Simulation summary

| crystal | space group | system | functional | remark | result | lab value |
|---|---|---|---|---|---|---|
| rock-salt CaO | Fm-3m | - | DFT-PBEsol | - | shear modulus (Hill average) 80.16 GPa; Young's modulus (Hill average) 195.4 GPa; elastic constant C11 230.0 GPa; elastic constant C12 58.81 GPa; elastic constant C44 76.74 GPa | shear modulus = 81.2 GPa (lime, 298 K, isotropic average), Young's modulus = 200 GPa (ceramic), C11 = 224 GPa (lime, single crystal, 298 K), C12 = 59 GPa (NaCl type, single crystal, 298 K, adiabatic), C44 = 80 GPa (Brillouin scattering) |
| B2CaO6Sn | #167 | - | DFT-HSE06 | - | density 4.126 g/cm³; mean distance to the nearest neighbour 1.543 Å; lattice constant a 4.844 Å; lattice constant c 32.84 Å; mean distance from the Sn site to its 6 nearest neighbours 2.055 Å | B2CaO6Sn (nordenskiöldine, dolomite type, R-3): density = 4.2 g/cm³ (natural mineral) |
| CaMn2NP | #63 | - | DFT-PBEsol | - | volume 12.4 Å³ per atom | - |
| tin monosulfide | #62 | +2.4% uniaxial strain along [001] | PBEsol on HSE06 bands + spin-orbit coupling | doubtful: it relaxed to a cell whose proportions differ from the given one's by over 8% | electron mobility at 300 K (mean over directions) 173.8 cm²/(V s); electron mobility at 300 K (along the stress) 180.0 cm²/(V s); electron mobility at 300 K (across the stress, on average) 170.7 cm²/(V s); hole mobility at 300 K (mean over directions) 21.90 cm²/(V s); hole mobility at 300 K (along the stress) 30.81 cm²/(V s); hole mobility at 300 K (across the stress, on average) 17.44 cm²/(V s) | unstrained SnS (orthorhombic, Pnma): electron mobility = 13 cm²/(V s); unstrained SnS (orthorhombic, distorted NaCl, Pnma): hole mobility = 90 cm²/(V s) (300 K) |
| Cs2AuAlH6 (cesium gold aluminum hydride) | #8 | - | DFT-r2SCAN | - | static permittivity 6.9 | - |
| Cu2ZnSiS4 | Pmn21 | -0.75% biaxial strain in the (001) plane | DFT-HSE06 | - | computed band gap 2.74 eV | unstrained Cu2ZnSiS4 (orthorhombic, wurtzite-derived, Pmn21): band gap = 3.04 eV |
| La-Pt-Zn compound LaPtZn | #187 | - | rev-vdW-DF2 | - | lowest optical phonon at the zone centre (negative if imaginary) 66.58 cm⁻¹ | - |
| Pd-Pt-Ag compound PdPt3Ag | #15 | - | DFT-r2SCAN | - | lowest optical phonon at the zone centre (negative if imaginary) 63.27 cm⁻¹ | - |
| ordered In1.5Ga0.5NAs | #35 | - | DFT (LDA) | - | density of states within about 0.2 eV of the Fermi level 0.187 states/eV per atom | - |
| CaCu2Si (calcium copper silicide) | #166 | - | DFT-PBEsol | - | volume 17.5 Å³ per atom | - |
| CdNi2Si2 (cadmium nickel silicide) | #139 | - | TM | - | computed band gap 0.00 eV | - |
| Pb3GeSe4 | P4/mmm | on the lattice of Pb3SnSe4 | DFT-HSE06 | - | computed band gap 0.69 eV | - |
| α-magnesium sesquicarbide | - | - | DFT-HSE06 | - | computed smallest direct gap 3.523 eV | - |
| Sr-Ru-Ga compound Sr2RuGa | #160 | -1.5% biaxial strain in the (0001) plane | DFT-r2SCAN | - | strain normal to the (0001) plane 0.921 % | - |
| ordered CaSn2Se0.5S2.5 | #65 | - | DFT-PBEsol | - | density 4.604 g/cm³; mean distance to the nearest neighbour 2.849 Å; lattice constant a 5.750 Å; lattice constant b 17.33 Å; lattice constant c 5.750 Å; mean distance from S to its 6 nearest neighbours 2.877 Å | - |
| IrPt4 | I4/m | - | DFT-HSE06 | - | density of states within about 0.2 eV of the Fermi level 0.998 states/eV per atom; shear modulus (Hill average) 66.74 GPa; Young's modulus (Hill average) 186.4 GPa; elastic constant C11 401.0 GPa; elastic constant C12 246.6 GPa; elastic constant C13 252.7 GPa | - |
| alpha-Bi2O5Se | - | +4.5% biaxial strain in the (001) plane, other dimensions held | rVV10 | - | energy relative to the unstrained cell 17.66 meV/atom; mean in-plane stress, positive in tension 3.121 GPa | - |
| Mo-V-Al compound MoVAl6 | #123 | - | DFT-PBEsol | - | bulk modulus 137 GPa | - |
| Ag2CdGeS2Se2 | #42 | - | LAK | doubtful: it includes the strain energy of another functional's geometry | energy of formation -0.47 eV per atom | - |
| Ir-Ag compound Ir2Ag5 | #12 | - | DFT-PBEsol | without LO-TO splitting | top optical phonon 200 cm⁻¹ | - |
| TiCoGe | P-62m | - | PBEsol+DMFT | - | largest lasting moment of a d shell in the paramagnet 0.247 μB; largest instantaneous moment of a d shell 1.613 μB; mass enhancement of the quasiparticles 1.378 | - |
| manganese distannide | #123 | - | DFT-r2SCAN | not the ground state | computed band gap 0.00 eV | - |
| Pd3SeTe | #146 | - | vdW-DF | - | computed band gap 0.00 eV | - |
| Li2SbTe4Y | #10 | - | rMGGAC | - | computed band gap 1.47 eV | - |